DFT results

| crystal | symmetry | system | expt. | method | remark | volume per atom [Å³/atom] |
|---|---|---|---|---|---|---|
| AuNCO | Cmcm | - | - | r2SCAN meta-GGA | doubtful: two programs disagree under PBEsol | 16.1 |
| HfNiP | P-6m2 | -1.2% biaxial strain in the (0001) plane | - | r2SCAN meta-GGA | - | 14.2 |
| IrCu3 | P63/mmc | - | - | HSE06 hybrid DFT | - | 12.5 |
| ZrCoNiZn | F-43m | +0.5% uniaxial strain along [111] | - | GGA-PBEsol | - | 13.4 |
| NaCl-type magnesium selenide | - | +3% biaxial strain in the (110) plane | - | GGA-PBEsol | - | 21.1 |
| Ga2Ag2Ba | I4/mmm | - | - | r²SCAN-L | - | 23.8 |
| Ti2TaN3 | Amm2 | - | - | HSE06 hybrid DFT | - | 10.0 |
| Al6TiZr | P4/mmm | - | - | AM05 | - | 16.1 |
| Zn2BeSTe2 | P63mc | - | - | PET-OMat-S+D3(BJ) (machine-learned potential) | - | 23.1 |
| CuSbS | Pmn21 | - | - | HSE06 hybrid DFT | - | 19.8 |
| 2H-BaNiO3 | P63/mmc | -3% uniaxial strain along [0001] | unstrained BaNiO3 (P63/mmc): volume = 13.20 Å³/atom (diffraction) | r2SCAN meta-GGA | - | 12.9 |
| indium mononitride (InN) | - | - | volume = 15.39 Å³/atom (diffraction) | rev-vdW-DF2 | - | 16.2 |
| HgPtCl6 | C2/m | - | - | HSE06+D3 | - | 25.6 |
| MoFe3La2C4 | C222 | - | - | GGA-PBEsol | - | 12.9 |
| InGaAsBi | I212121 | - | - | GGA-PBEsol | - | 29.7 |
| Na2YScSe2S2 | P2/m | - | - | HSE06 hybrid DFT | - | 22.9 |
| PtSiS | Pca21 | at 10 GPa | - | r2SCAN meta-GGA | - | 15.5 |
| CuNb3 | Cmmm | - | - | PET-MAD-S 1.6 (machine-learned potential) | - | 16.6 |
| Be5Hg3S5Se3 | P3m1 | - | - | PET-MAD-S 1.6 (machine-learned potential) | - | 19.3 |
| manganese aluminum (MnAl) | P4/mmm | - | - | HSE06 hybrid DFT | doubtful | 14.9 |
| InAlOs2O8 | P-1 | - | - | r2SCAN meta-GGA | doubtful | 10.8 |
| NiRh2ZnC | P4/mmm | - | - | HSE06 hybrid DFT | - | 11.9 |
| chalcopyrite zinc tin nitride | - | -1% uniaxial strain along [001] | - | r2SCAN meta-GGA | - | 13.5 |
| CuNiSr2Sb2 | P-6m2 | +1.2% biaxial strain in the (0001) plane | - | HSE06 hybrid DFT | - | 26.3 |